Simulation summary

AlCl3 [C2/m, no. 12]; revPBE+D3; cell length a 5.921 Å; lattice parameter b 10.250 Å; cell parameter along the c axis 6.112 Å; β 108.44 degrees; vs expt.: a = 5.914, b = 10.234, c = 6.148 Å (diffraction structure refinement, on the paper's own axes)
Ba$_{6}$Al$_{4}$(B$_{6}$O$_{13}$)(B$_{6}$O$_{14}$)(BO$_{3}$)$_{2}$ [P-1], on the r2SCAN structure; r²SCANh; computed lowest direct bandgap 6.00 eV
ZrSnS$_{3}$ [Pnma]; r2SCAN; cell length a 9.466 Å; lattice parameter b 3.742 Å; cell parameter along the c axis 14.101 Å; vs expt.: a = 9.188, b = 3.717, c = 13.839 Å (diffraction, on the paper's own axes)
L21 Co$_{2}$MnGe; r²SCAN0 (remark: in its own antiferromagnetic order); magnetic moment 0.0 μ_B/atom; vs expt.: saturation moment per atom 1.272 μB (polycrystal, saturation magnetisation from M-H loops at 5 K)